formula & symmetry & case & theory & remark & result & measured \\
\hline
purple gold (Al$_2$Au) & - & biaxially strained by -1.5% in the (111) plane, cell otherwise fixed & EAM (force field) & - & lowest q = 0 optical phonon frequency ν$_{opt}$ (minus sign if imaginary) 178.2 cm-1 & - \\
CNb$_2$Pb & P6$_3$/mmc & cell parameters taken from Nb$_2$GaC & LDA & - & density of states within about 0.2 eV of the Fermi energy 0.411 states/eV per atom & - \\
AgCuFr$_2$S$_4$Ti & C222 & [010] axis strained uniaxially by -2% & PBEsol & - & static relative permittivity 9.6 & - \\
CInTi$_2$ MAX phase & - & - & r2SCAN & - & lowest q = 0 optical phonon frequency ν$_{opt}$ (minus sign if imaginary) 67.22 cm-1 & - \\
BaMgTe$_2$ & Cmcm & - & SevenNet-l3i5 (machine-learned potential) & without LO-TO splitting & top zone-centre optical mode 225 cm-1 & - \\
AgAlS2 & P3m1 & -1% biaxial strain in the (10-10) plane & r2SCAN+D3(BJ) & - & average volume per atom 17.8 Å³/atom & unstrained AgAlS2 (P3m1): volume 18.14 Å³/atom (diffraction) \\
PdSnZr & F-43m & biaxially strained by +1% in the (111) plane & PBEsol & - & average volume per atom 21.2 Å³/atom & unstrained PdSnZr (F-43m): volume 21.05 Å³/atom (diffraction) \\
Ca$_2$O$_7$Sn$_2$Sr & I4/mmm & - & PBEsol & - & calculated lowest direct band-gap energy E$_{dir}$ 2.665 eV & - \\